Computed values

Crystal & Symmetry & Functional & Result & experiment \\
\hline
tetragonal LaCaBa$_{2}$ & P4mm & r2SCAN meta-GGA & resistivity times mean free path along worst axis 115 ×10⁻¹⁶ Ω m²; spin polarisation of current 16 % & - \\
orthorhombic IrAc$_{4}$Br$_{5}$ & Immm & r2SCAN+rVV10 & states at the Fermi level 0.39 per eV per atom & - \\
monoclinic Swarts reagent & C2/m & r2SCAN+rVV10 & distance to the next valence band 0.35 eV & - \\
cubic Au$_{3}$Sb & Pm-3m & r2SCAN meta-GGA & states at the Fermi level 0.31 per eV per atom & - \\
rhombohedral silver chromium diselenide & R-3m & HSE06 hybrid DFT & theoretical band gap 0.77 eV & AgCrSe2 (ordered layered phase, R3m): band gap 0.5 eV (single crystal, optical conductivity from reflectivity) \\
tetragonal ScBaSb & I4/mmm & r2SCAN+rVV10 & formation energy -0.99 eV per atom & - \\
monoclinic InPd$_{4}$ & C2/m & r2SCAN meta-GGA & volume 15.9 Å³ per atom & - \\
monoclinic OsInSr$_{2}$O$_{6}$ & P2$_{1}$/c & r2SCAN meta-GGA & electrons per atom (filled shells, O 2p) 5.1; band centre from the valence band top (filled shells, O 2p) -3.48 eV & - \\
orthorhombic FeHf$_{3}$Sc$_{3}$Te$_{2}$ & Amm2 & r2SCAN meta-GGA & log moment slope with log volume 2.64; hydrostatic bulk modulus 88.9 GPa & - \\
rhombohedral InPt$_{8}$Ca$_{3}$ & R3m & r2SCAN meta-GGA & interband ε2 (0.5 eV) 68; interband ε2 (0.75 eV) 48; interband ε2 (1 eV) 48; interband ε2 (1.25 eV) 31; interband ε2 (1.5 eV) 26; interband ε2 (2 eV) 20 & - \\
monoclinic UBa$_{2}$Tl$_{3}$Se$_{6}$ & C2/m & r2SCAN+rVV10 & hole mass (at 8° from the normal to the ab plane) 2.6 m_e; hole mass (at 8° from a) 5.0 m_e; hole mass (along b) 7.4 m_e & - \\
orthorhombic GaPd$_{2}$Pr & Pnma & r2SCAN meta-GGA & states at the Fermi level 0.46 per eV per atom & - \\
MnVF5 & C2/c & r2SCAN+U shifted to the HSE06 gap & refractive index at long wavelengths 1.52; electronic permittivity 2.32; refractive index at 589 nm 1.54; birefringence at long wavelengths 0.098; birefringence at 589 nm 0.109; Abbe number 49 & - \\
trigonal SnCrAgCl$_{6}$ & P312 & r2SCAN+U+rVV10 & sizes of spin moments (with spin-orbit coupling, Cr) 2.78 μB & - \\
C15H12CrN2O2S2 & P-1 & r2SCAN+rVV10 & nearest neighbours (H–C) 1.08 Å; nearest neighbours (C–O) 1.16 Å; nearest neighbours (N–C) 1.34 Å; nearest neighbours (C–C) 1.38 Å; nearest neighbours (N–S) 1.63 Å; nearest neighbours (Cr–C) 1.81 Å & - \\
orthorhombic mercury dibromide & Cmc2$_{1}$ & r2SCAN+rVV10 & mean Bader charge (Hg) 0.72 e; mean Bader charge (Br) -0.36 e & - \\
rhombohedral GaIn$_{2}$YBr$_{6}$ & R3 & r2SCAN+rVV10 & energy above hull 79 meV/atom; cohesive energy 3.37 eV/atom; density 4.21 g/cm³ & - \\
Pd9Au2Bi & P4/mmm & r2SCAN meta-GGA & interband ε2 (0.5 eV) 151; interband ε2 (0.75 eV) 85; interband ε2 (1 eV) 58; interband ε2 (1.25 eV) 39; interband ε2 (1.5 eV) 30; interband ε2 (2 eV) 18 & - \\
orthorhombic UBa$_{2}$KSe$_{5}$ & Immm & r2SCAN+rVV10 & theoretical least direct gap 0.94 eV; theoretical band gap with spin-orbit coupling 0.75 eV & - \\
tetragonal CuVNb$_{6}$ & I4/mmm & r2SCAN meta-GGA & bulk modulus 169 GPa & - \\
KTlSn2F6 & C2/c & r2SCAN meta-GGA & electrons per atom (filled shells, K 3p) 6.0; band centre from the valence band top (filled shells, K 3p) -11.44 eV; electrons per atom (filled shells, Tl 6s) 1.8; band centre from the valence band top (filled shells, Tl 6s) -3.05 eV; electrons per atom (filled shells, Tl 6p) 0.6; band centre from the valence band top (filled shells, Tl 6p) -2.77 eV & - \\
orthorhombic Ca$_{2}$SrBa$_{5}$ & Cmcm & r2SCAN meta-GGA & mean Bader basin volume (Ba) 55.8 Å³; mean Bader basin volume (Sr) 56.3 Å³; mean Bader basin volume (Ca) 74.1 Å³ & - \\
rhombohedral Al$_{3}$Ag & R-3m & r2SCAN meta-GGA & wavelength (dip in reflectance) 550 nm; reflectance (dip in reflectance) 78 % & - \\
rhombohedral InAuK$_{2}$I$_{6}$ & R3 & r2SCAN+rVV10 & theoretical least direct gap 1.28 eV; theoretical band gap with spin-orbit coupling 1.16 eV & - \\